Calculated properties

At the rVV10 level, a sheet of WTe2 in P-6m2 (3 layers) (remark: doubtful) shows an IP of 4.84 eV.
According to HSE06, a neutral V_Bi center in BiNi2Y5 in Fmmm (32-site supercell) has a density of electronic states g(E) within roughly 0.4 eV on either side of the Fermi level of 0.770 states/eV per atom.
At the PET-OMat-S (machine-learned potential) level, the (110) surface of CuZnBi in F-43m (10.9 Å film) shows an E_surf of 0.44 J/m².
According to PBEsol, Sr2SiO4 in Fddd has a formation energy from the elements of -3.09 eV per atom. In the lab, Sr2SiO4 (phase not stated) shows a formation enthalpy of -3.4121 eV/atom (298 K).
According to HSE06, ZrY3O in R-3m has a density of electronic states g(E) within roughly 0.4 eV on either side of the Fermi level of 1.023 states/eV per atom.
At the PBEsol level, GaInCdO4 in Cm shows a calculated widest gap in the density of states around EF of 0.318 eV and a calculated energy gap between occupied and unoccupied states of 0.318 eV.
At the PBEsol level, In substituting for Ga (site 2 of 3) in U2RuGa8 in P4/mmm (3.12% In) (remark: not the ground state) shows an a-axis length of 4.268 Å, a c-axis lattice parameter of 10.87 Å, an average distance from the impurity site to the 12 nearest atoms of 3.025 Å and a volume change per atom of 0.835 %.
At the r2SCAN level, Au2TlRbI4 in I222 shows an a-axis length of 8.437 Å, a unit-cell edge length b of 8.765 Å, a c-axis lattice parameter of 8.831 Å, a crystal density of 6.059 g/cc, an average nearest-neighbor distance of 2.843 Å and a shortest interatomic contact of 2.592 Å.
According to BEEF-vdW, an As_S center (site 7 of 7) in SnW3S7Se in P3m1 (1 out of 21) has a density of electronic states g(E) within roughly 0.4 eV on either side of the Fermi level of 0.173 states/eV per atom.
At the optB88-vdW level, Sn2InAg in P4/mmm (remark: doubtful: it includes the strain energy of another functional's geometry) shows a formation energy from the elements of 0.12 eV per atom.
According to SCAN+rVV10, SnCdNaKS4 in I-4 has a direction-averaged hole mass mh (harmonic mean) of 0.933 mₑ.
According to PBEsol, Cu6AsPS4Se4 in Amm2 has a density of electronic states g(E) within roughly 0.4 eV on either side of the Fermi level of 0.241 states/eV per atom and a ΔH_mix relative to Cu3AsS2Se2 (Fmm2) and Cu3PS2Se2 (Fmm2) of 5.072 meV/atom.
According to PBEsol, a Hf_Ti center (site 1 of 8) in TaTi2 in P2_1/m (1 out of 32) has a ΔE_sub of 0.13 eV.
At the r2SCAN+rVV10 level, the (11-20) Mo3CrC2N2 surface in P3m1 (5.6 Å slab) shows a density of electronic states g(E) within roughly 0.2 eV on either side of the Fermi level of 0.470 states/eV per atom, a spin polarization around the Fermi energy of 9.63 % and a maximum atom-resolved spin moment of 1.965 μB.
According to mBEEF, the (100) Sr3AsSb surface in Pmmn (7.1 Å slab) (remark: doubtful: it includes the strain energy of another functional's geometry) has an E_surf of 0.74 J/m².
At the PBEsol level, the (0001) In2Hf6N surface in P-3m1 (10.2 Å slab) shows an E_surf of 1.90 J/m².
According to OFR2, MoVO5 in P4/n has a density of electronic states g(E) within roughly 0.4 eV on either side of the Fermi level of 0.153 states/eV per atom, a spin polarization around the Fermi energy of 29.20 % and a maximum atom-resolved spin moment of 0.750 μB. In experiments on it, the ordered moment is 0.41 μB (for V, 2 K, neutron powder diffraction).
At the r2SCAN level, the (11-20) AuNb4SiC2 surface in P-6m2 (6.3 Å slab) shows an E_surf of 2.36 J/m².
According to r2SCAN, a Ge_C center (site 5 of 8) in TaSiC2 in Cm (1 out of 24) has an a-axis length of 5.572 Å, a unit-cell edge length b of 3.217 Å, a c-axis lattice parameter of 22.43 Å, an average distance from the impurity site to the 4 nearest atoms of 2.449 Å and a volume change per atom of 2.189 %.
According to PBEsol+SOC, Fe7Mn in I4/mmm has a magnetic moment of 1.95 μB per atom.
At the r2SCAN+SOC level, the (10-10) PtSc6Te2 surface in P-62m (6.7 Å slab) (remark: doubtful: it includes the strain energy of another functional's geometry) shows an E_surf of 0.87 J/m².
According to PET-MAD-S 1.6 (machine-learned potential), W substituting for Mo in VMo2CrN4 in P-6m2 (1 in 8) has a ΔE_sub of 0.42 eV.
At the HSE06 level, Fe2NiPt4In in Fmmm shows a calculated Eg of 0.00 eV.
According to PBEsol, the (11-20) CrMgRbBr6 surface in P312 (10.0 Å slab) has a CBM depth below vacuum of 5.39 eV.